DFT results

Crystal	Symmetry	System	Functional	Remark	Result	expt.
MnCuZnAl	P4mm, no. 99	+3.38% shear, axes [100] and [001]	MS2	-	density of states within about 0.4 eV of the Fermi level 0.409 states/eV per atom; spin polarisation near the Fermi level -22.18 %; largest spin moment on one atom 2.969 μB	-
magnetite (Fe3O4)	Fd-3m	+2.4% uniaxial strain along [111], other dimensions held	CHGNet 0.3.0 (machine-learned potential)	not the ground state	energy relative to the unstrained cell -2.699 meV/atom; uniaxial stress, positive in tension 1.723 GPa	-
ThGeSe	I4/mmm, no. 139	-	r²SCAN	-	lattice constant a 4.062 Å; lattice constant c 17.63 Å; density 8.758 g/cm³; mean distance to the nearest neighbour 2.982 Å; shortest distance from Th to its first shell of neighbours 3.036 Å; longest distance from Th to its first shell of neighbours 3.160 Å	ThGeSe (phase not stated): density 8.91 g/cm³ (tetragonal, calculated from lattice parameters)
ordered In₀.₇₅Ga₀.₂₅P	R3m, no. 160	-	GGA-PBE	-	volume 25.0 Å³ per atom	-
ordered Mg₀.₅Zn₀.₅Te₀.₂₅Se₀.₇₅	Fmm2, no. 42	+1.5% (001) biaxial strain	GGA-PBE	-	hole mass (harmonic mean over directions) 0.334 m_e; energy relative to the unstrained cell 1.912 meV/atom; mean in-plane stress, positive in tension 0.778 GPa	-
alpha-tungsten diphosphide	-	ε_[010] = +1.5%, uniaxial	GGA-PBEsol	-	lattice constant a 8.452 Å; lattice constant b 3.197 Å; lattice constant c 7.425 Å; density 9.328 g/cm³; mean distance to the nearest neighbour 2.382 Å; shortest distance from P to its first shell of neighbours 2.191 Å	WP2 (alpha, monoclinic OsGe2-type, C2/m): a = 8.49, b = 3.162, c = 7.456 Å (single crystal, single-crystal X-ray diffraction, on the paper's own axes); unstrained WP2 (α, C2/m): density 9.3 g/cm³
MoCr₂Si₆	C222, no. 21	-	GGA-PBEsol	-	longest distance from Cr to its first shell of neighbours 2.592 Å	-
Pb₄Zr₂Sb₂O₁₃	Imm2, no. 44	-	GLLB-SC	-	electron effective mass 0.40 electron masses	-